DFT results

La4PSeTe2 (space group P2/m, monoclinic), fixed La4PTe2S cell by MACE-MPA-0 (machine-learned potential) -> VRH shear modulus G 33.61 GPa, E_VRH 86.09 GPa, Poisson's ratio (Voigt–Reuss–Hill average) 0.281, vL (polycrystal) 4.168 km/s, polycrystalline transverse sound velocity 2.302 km/s, Debye temperature (elastic) 245.4 K
As2CuU (space group P4/nmm, tetragonal), +1.5% isotropic strain within the (001) plane by DFT (PBEsol) -> net spin moment 0.5 μB/atom; vs observed: As2CuU (P4/nmm): net moment = 0.318 μB/atom (by magnetic measurements, on a single crystal)